Compound	Space group	Case	experimental value	Functional	Remark	Result
fluorite-type PtAl2	Fm-3m	-	-	r2SCAN	-	electronic density of states near the Fermi level (within about 0.2 eV) 0.378 states/eV per atom; ⟨vF⟩ 10.36 10⁵ m/s
TaVC	P3m1	-	-	MACE-MPA-0 (machine-learned potential)	-	volume per atom 12.6 Å³/atom
TiGePTe2	-	two-dimensional crystal, -1% in-plane biaxial strain	-	r2SCAN	-	electronic density of states near the Fermi level (within about 0.2 eV) 0.390 states/eV per atom
HfSn2SiO8	Pmmm	-1% biaxial strain in the (001) plane	-	HSE06@PBE	-	calculated minimum direct energy gap 3.714 eV
BaPb2Sn3O9 (barium lead tin oxide)	No. 123	(001) plane strained biaxially by +2%	-	PBE	-	relative change in the (001) interplanar spacing -1.216 %
TaTiPd2Si4 (tantalum titanium palladium silicide)	No. 6	under an applied pressure of 10 GPa	-	MACE-MPA-0 (machine-learned potential)	-	volume per atom 13.9 Å³/atom
InAlNSb	Pm	+1.6% biaxial strain in the (001) plane, other dimensions held	-	PBE+D3(BJ)	-	mean nearest-neighbour distance 2.211 Å; shortest N–neighbor distance in the first coordination shell 1.886 Å; longest N–neighbour distance in the first coordination sphere 1.935 Å
ScB5P6	No. 38	-	-	optB88-vdW	-	electronic density of states near the Fermi level (within about 0.4 eV) 0.176 states/eV per atom
GaAl2Sb3 (gallium aluminum antimonide)	No. 44	uniaxial strain ε = +1.5% along [010]	-	PBEsol	doubtful	mean electronic dielectric constant ε∞ 14.18; orientationally averaged refractive index in the long-wavelength limit 3.765
In5AlP6 (indium aluminum phosphide)	No. 8	uniaxial strain ε = -1.5% along [001]	-	r2SCAN+D3(BJ)	-	effective mass of electrons 0.11 m_e
InGaO3 (indium gallium oxide)	No. 155	-	InGaO3 (P63/mmc): volume 11.42 Å³/atom (diffraction)	PBE	-	volume per atom 11.6 Å³/atom
Sn5S9Se	-	sheet, +3% biaxial strain in its plane	-	PBEsol	doubtful	effective mass of electrons 0.39 m_e
PbGe7 (lead germanide)	No. 25	-	-	MACE-MPA-0 (machine-learned potential)	without LO-TO splitting	highest-frequency Γ mode without LO–TO splitting 259 cm⁻¹
CrO2 (chromium oxide)	No. 102	-	CrO2 (rutile, P42/mnm): density 4.89 g/cm³ (X-ray density)	PBE	not the ground state	volumetric mass density 4.855 g/cm3; mean nearest-neighbour distance 1.884 Å; a 4.466 Å; c-axis length 2.880 Å; ⟨d⟩ from the Cr site to its 6 NNs 1.910 Å
La3Ga2Al2Cl	Cm	-0.8% uniaxial strain along [010]	-	PBEsol	-	longest Cl–neighbour distance in the first coordination sphere 3.082 Å; mean transverse normal strain 0.182 %
TaMoS2Se2	No. 187	-	-	PBE+D3(BJ)	without LO-TO splitting	highest-frequency Γ mode without LO–TO splitting 390 cm⁻¹